Sn3SeTe2 (P-3m1), +1% [0001] uniaxial strain, lateral dimensions fixed
functional: WC
theoretical energy band gap: 0.00 eV

La2Co4InGa3 (P-4m2), -0.5% uniaxial strain along [001]
functional: r2SCAN
length of lattice vector a: 4.214 Å
unit-cell parameter c: 9.961 Å
density ρ: 7.862 g/cm3
mean nearest-neighbour (NN) spacing: 2.575 Å
shortest La–neighbor distance in the first coordination shell: 3.126 Å
longest La bond length in the first coordination shell: 3.441 Å

In4Al2Sb3As3 (P-4m2), +1.2% biaxial strain in the (001) plane
functional: M08-HX
remark: doubtful
imaginary part of the refractive index at 589 nm: 0.000

MgC2 (C2/m)
functional: HSE06
theoretical energy band gap: 3.63 eV

C5H6N2O5 (P-1), -2.4% biaxial strain in the (001) plane
functional: r2SCAN+D3(BJ)
length of lattice vector a: 5.658 Å
cell parameter along the b axis: 6.466 Å
unit-cell parameter c: 9.596 Å
density ρ: 1.847 g/cm3
mean nearest-neighbour (NN) spacing: 1.112 Å
shortest C–neighbor distance in the first coordination shell: 1.078 Å
lab value: C5H6N2O5 (P-1): a = 5.899, b = 6.929, c = 9.592 Å (single crystal, 298 K, single-crystal X-ray diffraction, on the paper's own axes)

wurtzite mercury sulfide
functional: vdW-DF3-opt1
bulk modulus K: 58 GPa
lab value: HgS (α (cinnabar), P3121): bulk modulus = 19.4 GPa (298 K)

Ba2CaTaO6 (C2/m), (001) plane strained biaxially by +0.5%
functional: r2SCAN
length of lattice vector a: 10.47 Å
cell parameter along the b axis: 6.034 Å
unit-cell parameter c: 6.044 Å
density ρ: 6.331 g/cm3
mean nearest-neighbour (NN) spacing: 2.172 Å
shortest Ta–neighbor distance in the first coordination shell: 1.991 Å

Sn3Pb (I-42d)
functional: GAM
volume: 32.2 A^3/atom